Simulation summary

EAM (force field) run on intermetallic Cu4PtAg4 (I4/mmm) finished: volume = 14.7 Å³/atom
DFT (LDA) run on zirconium copper arsenide (Zr6CuAs2) (P-62m), (10-10) surface, 19.2 Å thick film finished: density of states within about 0.2 eV of the Fermi level = 1.004 states/eV per atom
HSEsol run on Ag2In3 (C2/m), (110) surface, 9.0 Å film finished: calculated band gap = 0.00 eV
DFT-HSE06 run on SrSbO2Cl (Cmcm), (100) surface, 8.5 Å thick film finished: electron affinity = 3.68 eV
DFT-PBEsol run on intermetallic La2CuSn4 (Pm) (remark: doubtful: a label or description may not fit the structure that was computed) finished: lattice constant c = 9.319 Å
AM05 run on intermetallic Rh2Pt3 (I4/mmm), (001) surface, 9.7 Å thick film finished: work function = 5.37 eV
mBEEF run on intermetallic TiPd4Al3 (R-3m) finished: density of states within about 0.4 eV of the Fermi level = 0.467 states/eV per atom
DFT-PBEsol run on Sr2YScAu4Zn4 (C2/m) finished: mean distance from Y to its 12 nearest neighbours = 3.011 Å, mean distance from Sc to its 12 nearest neighbours = 2.974 Å
r2SCAN+SOC run on ordered W0.5Mo0.5Ge2 (Cmmm), (010) surface, 12.3 Å thick film finished: surface energy = 1.59 J/m2
DFT-PBEsol run on iridium platinum germanide (Ir2PtGe4) (C2/m), (001) surface, 16.9 Å thick film finished: work function = 4.78 eV
HISS run on indium aluminum arsenide (InAl2As3) (Pmn21), (010) surface, 12.4 Å thick film finished: calculated band gap = 1.85 eV
DFT-PBEsol run on yttrium rhodium aluminum germanide (YRhAl4Ge2) (R-3m), rhodium-site cobalt (CoRh), 1 out of 4 finished: substitution energy = 1.06 eV
DFT (LDA) run on MgZnGa2Al2O8 (Imm2), neutral Ga-on-Al antisite, 28-atom cell, from the pure elements (remark: doubtful: it includes the strain energy of another functional's geometry) finished: formation energy = 3.02 eV
DFT-r2SCAN run on aluminum nitride (AlN) (Fm-3m) finished: longitudinal speed of sound in a polycrystal = 12.07 km/s, transverse speed of sound in a polycrystal = 7.670 km/s, elastic Debye temperature = 1245 K [experimental value: AlN (P63mc): longitudinal speed of sound = 11.27 km/s, transverse speed of sound = 6.396 km/s (single crystal, average of measured single-crystal elastic constants), Debye temperature = 1150 K (298 K)]
DFT-r2SCAN run on intermetallic Sr2PtIn6 (P-3m1), (10-10) surface, 11.4 Å thick film (remark: doubtful) finished: density of states within about 0.2 eV of the Fermi level = 0.453 states/eV per atom
r2SCAN+SOC run on W2Mo2Si6GeC9 (Cm), far pair (remark: doubtful: it includes the strain energy of another functional's geometry) finished: interaction energy of the pair (negative for attraction) = -0.229 eV